Formula & Symmetry & System & Functional & Remark & Result & measured \\
\hline
Mo$_3$S$_2$Se$_4$ & P$\bar{3}$m1 & - & vdW-DF2 & - & volume per atom 23 Å^3/atom & - \\
Al$_2$IClBr$_4$ & P1 & - & PET-OMat-S+D3(BJ) (machine-learned potential) & without LO-TO splitting & highest Γ-point phonon frequency 376 cm⁻¹ & - \\
AuAg$_3$S$_2$ & R32 & - & PBEsol & - & volume per atom 23 Å^3/atom & AuAg3S2 (P4132): volume = 19.13 Å³/atom (diffraction) \\
AlCuNiTi & F$\bar{4}$3m & - & AM05 & - & lowest Γ-point phonon frequency excluding acoustic modes (imaginary reported as negative) 137.5 cm⁻¹ & - \\
MnCr$_3$Ta$_2$ & R$\bar{3}$m & - & r²SCAN & - & near-Fermi-level density of states (DOS, window half-width ≈ 0.2 eV) 1.229 states/eV per atom & - \\
AlWO$_4$ & P2$_1$/c & - & PET-OMAD-S (machine-learned potential) & - & VRH shear modulus G 115.4 GPa; Young's modulus (Voigt–Reuss–Hill average) 296.0 GPa; energy difference ΔE with respect to the C2/m phase 110.3 meV/atom; Poisson's ratio (Hill) 0.283; longitudinal sound velocity v$_l$ (polycrystalline) 7.128 km/s; transverse elastic wave velocity in the polycrystal 3.924 km/s & - \\
Zn$_7$S$_5$Te$_2$ & R3m & - & Stillinger-Weber (force field) & - & volume per atom 22 Å^3/atom & - \\
Ti4NiCu3 & P4mm & - & r²SCAN & - & density 6.584 g/cc; avg. NN distance r$_{NN}$ 2.551 angstrom; lattice constant a 4.351 angstrom; c 5.873 angstrom; average of the 14 shortest interatomic distances from the Ni site 2.760 angstrom & - \\
Pb$_2$AlNaO$_6$ & R3 & - & TASK & doubtful & hole effective mass (harmonic mean over directions) 3.650 m_0 & - \\
Sc$_2$Br$_4$ICl & Cm & - & HSE06+D3 & - & lattice constant a 6.764 angstrom; b-axis lattice constant 11.73 angstrom; c 7.019 angstrom; density 3.633 g/cc; avg. NN distance r$_{NN}$ 2.622 angstrom; angle between the a and c axes of the conventional cell 110.1 deg & - \\
Li$_2$K$_2$SeTe & P4mm & +1.2% uniaxial deformation along [110] & mBEEF & - & ΔE vs. the undeformed cell 0.384 meV/atom; uniaxial stress σ (positive in tension) 0.518 GPa & - \\
Ba$_4$TeSe$_3$ & R$\bar{3}$m & - & PBEsol & - & elastic constant C$_{13}$ 28.52 GPa; elastic constant C$_{33}$ 56.85 GPa; elastic constant C$_{44}$ 30.33 GPa; Poisson's ratio (Hill) 0.263; longitudinal sound velocity v$_l$ (polycrystalline) 3.585 km/s; transverse elastic wave velocity in the polycrystal 2.033 km/s & - \\
GaMg$_2$Si & Amm2 & uniaxially strained by -2.25% along [100], zero transverse strain & HSE06 & without LO-TO splitting & highest Γ-point phonon frequency 353 cm⁻¹ & - \\
kesterite SnZnCu$_2$S$_4$ & - & -2.4% isotropic strain within the (001) plane & PBEsol+D3(BJ) & - & calculated smallest direct gap 0.303 eV & - \\
InNb$_4$C$_2$S & P$\bar{6}$m2 & - & r²SCAN & - & volume per atom 15 Å^3/atom & - \\
NaRb$_2$P & P6$_3$/mmc & -1.5% isotropic strain within the (0001) plane & LDA & - & ΔE vs. the undeformed cell 1.839 meV/atom; average in-plane stress (tensile positive) -0.647 GPa & - \\
SnNi$_3$ & P6$_3$/mmc & - & optPBE-vdW & - & near-Fermi-level density of states (DOS, window half-width ≈ 0.4 eV) 0.884 states/eV per atom & - \\
Ta$_2$W & P$\bar{1}$ & - & PBEsol & - & volume per atom 17 Å^3/atom & - \\
LiLuS2 & R-3m & - & CAM-B3LYP & - & calculated smallest direct gap 7.091 eV & - \\
zinc-blende CdTe & F-43m & +2% biaxial strain in the (110) plane & LDA & - & ΔE vs. the undeformed cell 5.953 meV/atom; average in-plane stress (tensile positive) 1.414 GPa & - \\
AgCsTe & P$\bar{6}$m2 & - & MN15-L & - & m$_e$* 0.10 m_0 & - \\
Rb$_2$I$_2$BrCl$_3$ & R3m & - & HISS & doubtful: it includes the strain energy of another functional's geometry & RbIBr$_2$–RbICl$_2$ mixing energy (R$\bar{3}$m endmembers as reference) 2.944 meV/atom & - \\
CdBa$_2$B$_2$O$_6$ & C2/m & +3% uniaxial deformation along [010] & r²SCAN & - & volume per atom 14 Å^3/atom & - \\
RhBr3 & C2/m & - & GW (G0W0@HSE06) & - & calculated smallest direct gap 3.196 eV & - \\